DFT results

Compound	Space group	Theory	Cell volume per atom [Å³/atom]	observed
simple cubic tin	-	DFT-LDA	26.9	Sn (I41/amd): volume 27.05 Å³/atom (diffraction)
Pt3PdGeSi3	#6	MACE-MPA-0 (machine-learned potential)	15.5	-
Na3MgCo2F9	#123	PBE+U	12.9	-
Ga7AlN3As5	#8	MACE-MPA-0 (machine-learned potential)	18.7	-